DFT results

| compound | symmetry | system | method | remark | net magnetization [μB/atom] | measured |
|---|---|---|---|---|---|---|
| Co2PdNi (11-20) | No. 187 | 3.8 Å thick film | PBEsol | - | 1.20 | - |
| IrNi4 | - | (100)-oriented film, ≈8-Å-thick layer, film plane {310} in the underlying cubic frame, outermost Ni exchanged for Cu | vdW-DF-cx | - | 0.44 | - |
| MnFe2Ge | - | (110)-oriented film, with a thickness of about 8 Å | r2SCAN | - | 2.02 | - |
| EuAuAs (11-20) | No. 194 | 6.6 Å thick film | HSE06 | - | 2.33 | - |
| post-perovskite CaIrO3 | - | - | PBEsol | doubtful | 0.08 | saturation moment per atom = 0.008 μB (polycrystal, 5 K, SQUID magnetometry) |
| ScHfRuCo (110) | No. 99 | 4.5 Å thick film | r2SCAN | - | 0.30 | - |
| Cu3Au-type MnPt3 (311) | - | 7.0 Å thick film | HSE06 | - | 1.28 | - |
| RbNpCuS3 | No. 63 | - | r2SCAN | - | 0.50 | - |
| MnCoZn2 (100) | No. 139 | 3.6 Å thick film | PBEsol+SOC | - | 1.24 | - |
| KPrS2 | No. 166 | - | HSEsol | - | 0.50 | - |
| SrFe2O6 | No. 162 | - | r2SCAN0 | - | 0.67 | - |
| KNaLiNiO2 | No. 119 | - | PBEsol | - | 0.17 | - |
| Rh2Pd13 (100) | No. 2 | 9.0 Å thick film | HISS | - | 0.59 | - |
| In2MnNiO6 | P21/c | (010) surface, 8.0 Å film | r2SCAN+rVV10 | - | 0.50 | - |
| Pt4Ag | - | (101) film, about 10 Å thick ({531} on the underlying cubic axes), with Rh for the outermost Pt | HSE06 | doubtful | 0.50 | - |
| Ir2Pt2Ni3 | C2/m | - | PBEsol | - | 0.23 | - |